Calculated properties

Within MVS, Ag2SbGaSe4 [Ama2] is found to have a conduction-band effective mass of 0.43 m_e.

When unstrained Ti3C2Si (P63/mmc) is measured, the volume is 11.96 Å³/atom (diffraction). Ti3C2Si [P63/mmc] (+3% biaxial strain in the (10-10) plane) was studied in PET-MAD-S 1.6 (machine-learned potential), where its average volume per atom equals 12.6 Å³ per atom.

Co6TaZrSc4 [I4/mmm, no. 139] was studied in r²SCAN, where its unit-cell edge length a equals 4.441 Å, its length of lattice vector c equals 18.94 Å, its calculated density equals 7.163 g/cm^3 and its mean NN distance equals 2.683 Å.

CuNiCl6 [R-3, no. 148] was studied in PBEsol+SOC, where its computed electronic band gap equals 0.00 eV.

Experimentally, unstrained ZnSiP2 (I-42d) has a hole mass of 0.4 m_e (300 K, Hall effect). chalcopyrite ZnSiP2 [I-42d] (+1.6% biaxial strain in the (001) plane) was studied in TASK, where its mh* (harmonic average over directions) equals 0.301 m_e.

Within TPSSh, ordered Mg0.25Zn0.75S0.25Te0.75 [Amm2, no. 38] (+1% uniaxial strain along [100]) is found to have a computed minimum direct band gap of 1.301 eV.

FePt3Ni12 [P4/mmm] (at 4 GPa) was studied in r²SCAN, where its relative volume change equals -1.709 %.

Within HISS, CoPt7 [Fm-3m, no. 225] (remark: doubtful) is found to have a K0 of 263 GPa.

Within HSE06, chalcopyrite AlAgS2 [I-42d, no. 122] (+1.5% shear strain between [110] and [001]) is found to have a conduction-band effective mass of 0.24 m_e.

Ni3Co5 [Cmmm, no. 65] was studied in MN15-L, where its magnetic moment per atom equals 1.48 Bohr magnetons per atom.

Within GGA-PBEsol, In3Ca [Pm-3m, no. 221] is found to have an average volume per atom of 24.9 Å³ per atom.

Al4Ni2CoFeIr4Zr4 [I-42m, no. 121] (+3% biaxial strain in the (001) plane) was studied in PBEsol+DMFT, where its largest paramagnetic-state d-shell local moment at long times equals 0.730 μB, its largest instantaneous d-shell magnetic moment equals 1.837 μB and its quasiparticle mass renormalization equals 1.740.

Within HSE06+D3, TiBr2Cl [Amm2] is found to have an average volume per atom of 28.4 Å³ per atom.

Within PET-OMat-S (machine-learned potential), NbW4Mo5 [P4/mmm] is found to have a heat of formation of -0.04 eV per atom.

Within TPSSh, MnGe2O5 [P-1, no. 2] (remark: not the ground state) is found to have a magnetic moment per atom of 0.62 Bohr magnetons per atom.

Within r²SCAN, In2AlGaS4 [C2] (C2 order with 100% unlike pairs) is found to have a unit-cell edge length a of 9.923 Å, a b of 8.266 Å, a length of lattice vector c of 5.919 Å, a calculated density of 3.817 g/cm^3 and a mean NN distance of 2.437 Å.

Experiment gives unstrained GdH3 (P-3c1) a volume of 10.13 Å³/atom (diffraction). GdH3 [P63/mmc] (-1% biaxial strain in the (0001) plane) was studied in mBEEF, where its average volume per atom equals 10.0 Å³ per atom.

Within BEEF-vdW, InMn5 [Cmmm, no. 65] (remark: doubtful) is found to have a computed electronic band gap of 0.00 eV.

Within rev-vdW-DF2, ordered InGaTe1.5S1.5 [Cm, no. 8] is found to have a heat of formation of -0.43 eV per atom.

Pd6RhCr [P4/mmm, no. 123] was studied in r²SCAN (remark: not the ground state; doubtful), where its K0 equals 180 GPa.

CuZnGa2 [Cmcm] (-2% biaxial strain in the (010) plane) was studied in HSE06, where its DOS within ~0.2 eV of EF equals 0.241 states/eV per atom, its elastic strain energy equals 5.413 meV atom⁻¹ and its average of the two in-plane principal stresses (tension taken as positive) equals -2.263 GPa.

Within r²SCAN, ZnRh5Ni4 [P4/mmm, no. 123] is found to have a DOS within ~0.2 eV of EF of 1.346 states/eV per atom.

Within HSE06, NiTiGe [P-6m2, no. 187] is found to have a K0 of 172 GPa.

SnIn2GeO7 [Cm, no. 8] was studied in HSE06, where its computed electronic band gap equals 3.43 eV.

Within GGA-PBEsol, GaAl3P2Sb2 [Cm] is found to have a computed minimum direct band gap of 0.399 eV.

Within r²SCAN, BaCsP [F-43m, no. 216] is found to have an optical absorption threshold at 10 per micron of 1.830 eV, an optical reflectance for 589 nm light of 30.91 %, a RI at 589 nm of 3.209 and an extinction coefficient κ (λ = 589 nm) of 0.929.

Within r²SCAN, CuCo3Zr8 [C222, no. 21] (+1% biaxial strain in the (010) plane, other dimensions held) is found to have a DOS within ~0.4 eV of EF of 1.158 states/eV per atom, an elastic strain energy of 2.690 meV atom⁻¹ and an average of the two in-plane principal stresses (tension taken as positive) of 2.245 GPa.

Within r²SCAN, ordered MgS0.8Te0.2 [I-4, no. 82] is found to have a computed minimum direct band gap of 3.578 eV.

Within r²SCAN, ordered SnHgSe1.5Te0.5 [R3m, no. 160] (remark: doubtful: it includes the strain energy of another functional's geometry) is found to have a heat of formation of -0.20 eV per atom.

SnGeS4 [P-42c] was studied in GGA-PBEsol, where its heat of formation equals -0.34 eV per atom.

Within HSE06, Co3Pd2Fe3 [P3m1] is found to have a computed electronic band gap of 0.00 eV.

Within HSE06+D3(BJ), Sn4SSe6Te [P3m1] (+1.5% uniaxial strain along [11-20]) is found to have a computed electronic band gap of 0.00 eV.